{"compound": "Pd", "space_group": "Fm-3m", "system": "-0.8% biaxial strain in the (110) plane", "method": "EAM (force field)", "volume [Å³/atom]": 14.6, "measured": "unstrained Pd (Fm-3m): volume 14.75 Å³/atom (diffraction)"}
{"compound": "orthorhombic ordered Ga0.75Al0.25P0.25As0.75", "space_group": "Pmm2", "system": "-1.5% biaxial strain parallel to (001)", "method": "r2SCAN", "volume [Å³/atom]": 21.8}
{"compound": "trigonal Hf2CN4", "space_group": "P-3m1", "method": "TPSS", "calculated band gap [eV]": 2.53}
{"compound": "tetragonal HfNiSi", "space_group": "P4/nmm", "method": "HSE06", "formation energy [eV/atom]": -0.87}
{"compound": "monoclinic Cd3SSe2", "space_group": "Cm", "method": "HSE06", "calculated band gap [eV]": 1.63}
{"compound": "orthorhombic YZn2AlGa", "space_group": "F222", "method": "HSE06", "density of states within about 0.4 eV of the Fermi level [states/eV per atom]": 0.202, "highest zone-centre vibration of the computed cell [cm⁻¹]": 295.5, "energy of mixing from YZn2Ga2 and YZn2Al2 in the I4/mmm structure [meV/atom]": -3.208}
{"compound": "tetragonal LaY4Ag", "space_group": "P4/mmm", "method": "PBEsol", "lowest optical phonon at the zone centre (negative if imaginary) [cm⁻¹]": 52.61, "resistivity from phonons at 300 K (in the basal plane) [μΩ cm]": 67.29, "resistivity from phonons at 300 K (along c) [μΩ cm]": 148.5, "electron-phonon coupling constant λ": 0.651, "electrons' mean free path at 300 K [nm]": 1.846}
{"compound": "rhombohedral CsRb2PF6", "space_group": "R3", "method": "HSE06", "calculated smallest direct gap [eV]": 6.129}
{"compound": "trigonal Y3AsBi2", "space_group": "P-3m1", "system": "cell parameters taken from Y3PBi2", "method": "r2SCAN", "lowest optical phonon at the zone centre (negative if imaginary) [cm⁻¹]": 74.12}
{"compound": "Mg2MnI6", "space_group": "C2/m", "method": "rVV10", "net magnetic moment [μB/atom]": 0.56}
{"compound": "tetragonal Ti6Nb2Pd3Pt", "space_group": "I4mm", "method": "optB88-vdW", "remark": "doubtful: it includes the strain energy of another functional's geometry", "energy of mixing from Ti3NbPd2 and Ti3NbPt2 in the P4/mmm structure [meV/atom]": -7.479}
{"compound": "tetragonal CuAgZnSiTe4", "space_group": "I-4", "method": "PET-OMat-S (machine-learned potential)", "lowest optical phonon at the zone centre (negative if imaginary) [cm⁻¹]": 42.02}